First-principles data

We ran r2SCAN meta-GGA on Sc5AsBi4 (space group Immm) and found that its volume is 25.8 A^3/atom.
When Al3GaGe4Se4 (space group C2/m) is calculated with r2SCAN+D3(BJ), the volume is 24.1 A^3/atom.
We ran GGA-PBEsol on Cu3Mo13 (space group Amm2) and found that its volume is 14.7 A^3/atom.
We ran SevenNet-l3i5 (machine-learned potential) on Co2PtPd (space group P4/mmm) (+1% uniaxial strain along [001]) and found that its volume is 13.6 A^3/atom.
When CaPdSnGe (space group R3m) is calculated with r2SCAN meta-GGA, the volume is 23.6 A^3/atom.
We ran GGA-PBEsol on ordered Hg0.6Zn0.4S (space group R3m) (+1% biaxial strain in the (11-20) plane) and found that its volume is 23.1 A^3/atom.
We ran r2SCAN+D3(BJ) on SbCl3 (space group Ama2) (remark: doubtful: it relaxed to a cell whose proportions differ from the given one's by over 8%) and found that its volume is 32.9 A^3/atom.
When FeNi7B4 (space group Cmm2) is calculated with HSE06 hybrid DFT (remark: doubtful), the volume is 8.8 A^3/atom.
We ran HSE06+D3 on C2H8N2 (space group P2_1/c) (at 1 GPa) and found that its volume is 6.6 A^3/atom. Experiment gives C2H8N2 (P21/c) at ambient pressure a volume of 7.22 Å³/atom (296 K, diffraction).
We ran r2SCAN meta-GGA on W2Pd2AgAu (space group Imma) and found that its volume is 16.0 A^3/atom.
When IrCo3Ni (space group Imm2) (+2% biaxial strain in the (010) plane) is calculated with GGA-PBEsol, the volume is 11.3 A^3/atom.
We ran PET-MAD-S 1.6 (machine-learned potential) on Nb3W7 (space group C2/m) and found that its volume is 16.5 A^3/atom.
When BSiSbN4 (space group R3) is calculated with GGA-PBEsol, the volume is 14.7 A^3/atom.
When A15 Nb3Sn (space group Pm-3n) (-2% biaxial strain in the (110) plane) is calculated with PET-OMat-S (machine-learned potential), the volume is 18.6 A^3/atom. Experimentally, unstrained Nb3Sn (Pm-3n) has a volume of 18.33 Å³/atom (diffraction).
We ran GGA-PBEsol on Ti4NbCo5 (space group P4/mmm) (-1.6% biaxial strain in the (100) plane) and found that its volume is 12.6 A^3/atom.
We ran MACE-MPA-0 (machine-learned potential) on Ge2Si11C (space group Imm2) (+1.6% biaxial strain in the (100) plane) and found that its volume is 19.6 A^3/atom.
We ran mBEEF on ordered Hf0.5Ti2.5Ga2 (space group P4/m) and found that its volume is 16.7 A^3/atom.
When pyrite-type SiO2 (space group Pa-3) is calculated with GGA-PBEsol, the volume is 7.4 A^3/atom. Experimentally, SiO2 (P3121) has a volume of 12.62 Å³/atom (diffraction).
When HfTa2SiC4 (space group P3m1) is calculated with LAK, the volume is 13.8 A^3/atom.
We ran PET-MAD-S 1.6 (machine-learned potential) on GePbC (space group I41md) and found that its volume is 20.4 A^3/atom.
When HfVSe3Te (space group Pm) is calculated with r2SCAN+rVV10, the volume is 24.2 A^3/atom.
When MgNa2SnS4 (space group P-42m) is calculated with GGA-PBEsol, the volume is 25.8 A^3/atom.
We ran r2SCAN meta-GGA on SiC2N4 (space group Pn-3m) (+1.2% biaxial strain in the (111) plane) and found that its volume is 20.8 A^3/atom.
When ReF6 (space group P-31m) is calculated with rev-vdW-DF2, the volume is 14.1 A^3/atom.